{"compound": "Al3InSe4", "space_group": "Pm-3m", "system": "+1.6% uniaxial strain along [110]", "method": "r2SCAN", "volume per atom [Å³/atom]": 21.7}
{"compound": "In2ZrF6", "space_group": "C2/m, no. 12", "system": "[100] axis strained uniaxially by -1%", "method": "r²SCAN+SOC", "volume per atom [Å³/atom]": 19.2}
{"compound": "Ca2SnO4 (calcium orthostannate)", "space_group": "Pbam, no. 55", "experiment": "volume = 13.02 Å³/atom (diffraction)", "method": "LDA", "volume per atom [Å³/atom]": 12.6}
{"compound": "La6As2SbBi3", "space_group": "C2/m, no. 12", "system": "pressurized to 1.5 GPa", "method": "HSE06", "volume per atom [Å³/atom]": 32.9}
{"compound": "InSbGeTe4", "space_group": "R3m, no. 160", "system": "(0001) plane strained biaxially by +2%", "method": "r²SCAN+rVV10", "volume per atom [Å³/atom]": 30.9}
{"compound": "In3AlSb2As2", "space_group": "R3m, no. 160", "system": "(0001) plane strained biaxially by -1.2%", "method": "BEEF-vdW", "volume per atom [Å³/atom]": 31.4}
{"compound": "TiRh3", "space_group": "Pm-3m", "experiment": "volume = 13.96 Å³/atom (diffraction)", "method": "GAM", "volume per atom [Å³/atom]": 14.4}
{"compound": "Si3CGe2", "space_group": "I-4m2, no. 119", "system": "[110] axis strained uniaxially by -3.6%", "method": "HSEsol", "volume per atom [Å³/atom]": 16.5}
{"compound": "SrBaAgBi", "space_group": "F-43m, no. 216", "method": "r2SCAN", "volume per atom [Å³/atom]": 34.9}
{"compound": "ZrAl2Si", "space_group": "I4/mmm, no. 139", "method": "PET-OMAD-S (machine-learned potential)", "volume per atom [Å³/atom]": 16.5}
{"compound": "NbSi", "space_group": "Pm-3m, no. 221", "method": "PBEsol", "volume per atom [Å³/atom]": 15.3}
{"compound": "Mg3NCl2I", "space_group": "Pm", "method": "rVV10", "volume per atom [Å³/atom]": 23.7}